{"compound": "rhombohedral COTe", "space_group": "R3m", "method": "HSE06+D3", "calculated smallest valence-to-conduction band gap at the same k-point [eV]": 4.150, "reciprocal of the direction-averaged inverse hole effective mass [m_0]": 1.735}
{"compound": "tetragonal V4SnCGe4", "space_group": "I-4m2", "method": "r²SCAN", "calculated electronic band gap [eV]": 0.0}
{"compound": "cubic Pd2HfLi", "space_group": "Fm-3m", "system": "with the lattice vectors of MgHfPd2", "method": "r²SCAN", "incompressibility [GPa]": 95}
{"compound": "Mo4Ru3Al", "space_group": "Pmmm", "method": "MACE-MPA-0 (machine-learned potential)", "frequency of the lowest Γ-point optical mode (negative values denote imaginary frequencies) [1/cm]": -156.2}
{"compound": "orthorhombic Zn3Pt5", "space_group": "Cmmm", "system": "ε_[001] = -1%, uniaxial", "method": "r²SCAN", "lattice constant a [angstrom]": 7.420, "unit-cell edge length b [angstrom]": 7.974, "length of lattice vector c [angstrom]": 3.933, "mass density [g/cc]": 16.72, "mean nearest-neighbour distance [angstrom]": 2.664, "d_min(Pt–first shell) [angstrom]": 2.592}
{"compound": "orthorhombic AlLu2Si2", "space_group": "Immm", "method": "HSEsol+SOC", "calculated electronic band gap [eV]": 0.0}
{"compound": "güggenite (Cu2MgO3)", "experimental value": "volume 9.94 Å³/atom (diffraction)", "method": "AM05", "cell volume per atom [A^3/atom]": 10}
{"compound": "monoclinic RuSr3O6", "space_group": "C2/m", "method": "r²SCAN", "cell volume per atom [A^3/atom]": 15}